DFT results

OsRuRh8 (P2/m), -3% biaxial strain in the (100) plane
functional: PET-OMAD-S (machine-learned potential)
elastic strain energy: 53.95 meV/atom
mean in-plane normal stress in the tension-positive convention: -23.13 GPa

Sc5Sb (Cmmm), at 0.5 gigapascals
functional: DFT-PBEsol
mean atomic volume: 22.2 Å3/atom

ZrNi2In5 (I4/mmm)
functional: vdW-DF2
mean atomic volume: 21.3 Å3/atom

HfRh4In2Si (P4/mmm), -1% biaxial strain in the (001) plane
functional: r2SCAN+SOC
mean atomic volume: 15.5 Å3/atom

SiBr3 (R-3)
functional: PBEsol+D3
mean atomic volume: 30.6 Å3/atom
experiment: SiBr3 (C2/m): volume 33.76 Å³/atom (173 K, diffraction)

Pt8Cu (I4/mmm)
functional: EAM (force field)
mean atomic volume: 14.5 Å3/atom

K2TiN2 (P-3m1), +2.4% (0001) biaxial strain
functional: rev-vdW-DF2
electronic DOS in a window of about ±0.2 eV centered on the Fermi energy: 0.482 states/eV per atom
elastic strain energy: 11.33 meV/atom
mean in-plane normal stress in the tension-positive convention: 3.896 GPa

Cs2CdSnTeSe3 (Cmc21)
functional: DFT-PBEsol
hole effective mass (harmonic mean over directions): 0.537 m_e
ΔE relative to the Cm configuration: -5.009 meV/atom

CoPt3 (I4/mmm)
functional: PET-OMat-S (machine-learned potential)
mean atomic volume: 14.6 Å3/atom
experiment: CoPt3 (Pm-3m): volume 14.06 Å³/atom (diffraction)

LiCrS2 (C2/m), at 3 gigapascals
functional: HSEsol
net magnetic moment μ: 0.00 μB/atom

VNi4S4 (I-42m)
functional: r2SCAN+rVV10
mean atomic volume: 14.9 Å3/atom

NaC (I41/acd)
functional: GW (G₀W₀@HSE06)
calculated bandgap energy: 6.24 eV

In4GeO4 (Cmc21)
functional: SevenNet-l3i5 (machine-learned potential)
lowest optical phonon frequency at Γ (imaginary shown as negative): 23.68 1/cm

Na2H4BO4Cl (P4/nmm)
functional: DFT-PBEsol
mean atomic volume: 10.4 Å3/atom
experiment: volume 10.64 Å³/atom (diffraction)

Y2Re2CSi2 (C2/m), at 3 gigapascals
functional: DFT-PBEsol
calculated bandgap energy: 0.00 eV

CaPt2Al (P4/mmm)
functional: MS-PBEl
mean atomic volume: 17.1 Å3/atom

NbIrPb (F-43m)
functional: DFT-PBEsol
ΔE_f: -0.14 eV atom⁻¹

Fe5Pt3 (I4/mmm), lattice parameters set to Fe5Co3 values
functional: DFT-r2SCAN
avg. NN distance r_NN: 2.433 Å
average distance from the Pt site to its 8 nearest neighbors: 2.467 Å

N-Nb2O5, -1.2% (001) biaxial strain
functional: DFT-PBEsol
elastic strain energy: 5.087 meV/atom
mean in-plane normal stress in the tension-positive convention: -4.814 GPa

Ba2MoWO8 (I-4)
functional: B1WC
calculated lowest direct band-gap energy E_dir: 5.781 eV

Li3VSe4 (Imm2)
functional: DFT-PBEsol
net magnetic moment μ: 0.06 μB/atom

AuAgBr5 (C2/m), -1.6% (100) biaxial strain
functional: r2SCAN+D3(BJ)
mean atomic volume: 31.2 Å3/atom

CuNi2InSb (P3m1)
functional: DFT-PBEsol
mean atomic volume: 15.6 Å3/atom

TiVRh (P2/c), +3% (001) biaxial strain, out-of-plane dimension fixed
functional: PET-OMAD-S (machine-learned potential)
elastic strain energy: 29.32 meV/atom
mean in-plane normal stress in the tension-positive convention: 10.49 GPa